At the PBE level, AgZn in R-3m (remark: doubtful) shows a Fermi-surface average of vF of 11.84 10⁵ m/s. According to PBEsol, Sr₂SeSO₂ in R3m has an average volume per atom of 21.3 A^3/atom. According to PBEsol, SnSrTi₂O₆ in Fm3̄m (remark: without LO-TO splitting) has an ω_max(Γ) of 823 1/cm. At the PBE level, Sc5AlN6 in P31m shows a D_calc of 3.565 g/cm^3, a mean nearest-neighbor separation of 2.062 angstrom, a lattice parameter a of 6.326 angstrom, a c of 4.512 angstrom and a Sc-site bond length averaged over the 4 nearest neighbours of 2.159 angstrom. According to PBEsol, a freestanding sheet of ordered WSe₁.₅S₀.₅ has an E_vac − E_VBM of 5.28 eV. At the PBEsol level, TiPdSi2 in Pmmm shows a lowest zone-center optical phonon frequency (negative if imaginary) of 91.35 1/cm. According to optB88-vdW, Sn2TiS3Se3 in P3m1 has a hole conductivity effective mass (directional harmonic mean) of 0.218 mₑ. According to r2SCAN+D3(BJ), rock-salt CaO in Fm3̄m has an average volume per atom of 13.7 A^3/atom. Experimentally, CaO (Fm-3m) has a volume of 13.97 Å³/atom (293 K, diffraction). According to PBEsol, Ca₂TiSnO₆ in Pmm2 has a lattice parameter a of 3.919 angstrom, a b-axis lattice constant of 7.800 angstrom, a c of 4.102 angstrom, a D_calc of 4.538 g/cm^3, a mean nearest-neighbor separation of 2.012 angstrom and a shortest O nearest-neighbour distance of 1.790 angstrom. According to EAM (force field), CoNiCuAl3 in Amm2 (+4.5% shear strain between [100] and [001]) has a strain energy per atom of 5.355 meV atom⁻¹ and a stress in shear of 2.863 GPa. At the rev-vdW-DF2 level, Ge2Sb2Se5 in P-3m1 shows a D_calc of 5.764 g/cm^3, a mean nearest-neighbor separation of 2.816 angstrom, a lattice parameter a of 4.028 angstrom, a c of 16.07 angstrom and a Sb-site bond length averaged over the 3 nearest neighbours of 2.808 angstrom. According to PET-MAD-S 1.6 (machine-learned potential), Sc₂AgAl in F4̄3m has a C11 of 63.24 GPa, a C12 of 85.85 GPa and a C44 of 12.10 GPa. According to PBE+D3, In2PAs in P3m1 (remark: doubtful: the gap is so narrow that the bands may be crossed or inverted) has a calculated minimum direct band gap of 0.057 eV. According to PET-OMat-S (machine-learned potential), La₂RuAlO₆ in P4/mmm has a lowest zone-center optical phonon frequency (negative if imaginary) of -72.62 1/cm. At the PET-OMat-S (machine-learned potential) level, ordered Zn₀.₇₅Hg₀.₂₅S₀.₅Se₀.₅ in Cm shows an incompressibility of 56 GPa. According to HSE06, InF3 in R-3c (started as R32) has a calculated band gap Eg of 6.38 eV. As measured, it has a band gap of 8.2 eV. According to SevenNet-l3i5 (machine-learned potential), ordered Ga₀.₅In₁.₅O₃ in R3̄ has an incompressibility of 122 GPa. At the HSE06@PBE level, a freestanding sheet of HfSSe shows a calculated band gap Eg of 1.64 eV. According to PBE+D3(BJ), ordered AlSe₀.₅S₀.₅ in R3m has a conduction-band effective mass of 0.49 mₑ. At the HSE06@PBE level, a freestanding sheet of GaS (same cell size and shape as GaSe) shows an E_vac − E_CBM of 4.48 eV. At the PBEsol level, ordered Hf₂.₅Zr₂.₅Pt₃ in Amm2 (+1.5% biaxial strain parallel to (001)) shows an average volume per atom of 19.3 A^3/atom. According to HSE06@PBE, Zn₆S₅Se in P3m1 (biaxially strained by +1.5% in the (0001) plane, cell otherwise fixed) has a calculated band gap Eg of 2.65 eV. At the PBE0 level, zinc-blende Si₀.₅Ge₀.₅ in F4̄3m shows a calculated minimum direct band gap of 3.423 eV. According to PBE, ordered Mg₀.₂₅Cd₀.₂₅Zn₀.₅O in Amm2 (-2.4% biaxial strain parallel to (001)) has a calculated band gap Eg of 0.71 eV. According to MACE-MPA-0 (machine-learned potential), Sn₅Ge₇ in C2 (+3% biaxial strain parallel to (010)) has a strain energy per atom of 7.366 meV atom⁻¹ and a mean in-plane stress σ∥ (positive = tensile) of 1.494 GPa. At the r2SCAN level, KCdSb in P4/nmm (-2% biaxial strain parallel to (001)) (remark: without LO-TO splitting) shows an ω_max(Γ) of 153 1/cm. According to PBE, NbBGe₂ in R3m has a N(E) within ~0.2 eV of EF of 0.326 states/eV per atom and a Fermi-surface average of vF of 6.591 10⁵ m/s. At the LDA level, α-YAl₃ (-3.6% biaxial strain parallel to (0001)) shows a lowest zone-center optical phonon frequency (negative if imaginary) of 143.9 1/cm. According to PBEsol, ordered Sn₀.₂Si₀.₃Ge₀.₅ in I4̄m2 has an incompressibility of 68 GPa. At the TPSS level, Ge3Hf3N8 in P-6 (-1% biaxial strain in the (0001) plane) shows a hole conductivity effective mass (directional harmonic mean) of 1.378 mₑ. At the PET-MAD-S 1.6 (machine-learned potential) level, In₄YAl₃N₈ in Cm shows a G_VRH of 65.67 GPa, a Hill-averaged Young's modulus of 172.6 GPa, a ν_VRH of 0.314, an aggregate compressional wave velocity VP of 6.566 km/s, a vt (polycrystal) of 3.419 km/s and a Debye temperature from elastic constants of 476.1 K. At the PBEsol level, Y₂ScAlO₆ in P6̄m2 (biaxially strained by +1% in the (0001) plane, cell otherwise fixed) shows a mean nearest-neighbor separation of 2.018 angstrom, a shortest Sc nearest-neighbour distance of 2.046 angstrom and a maximum first-shell Sc–neighbour separation r_max of 2.063 angstrom.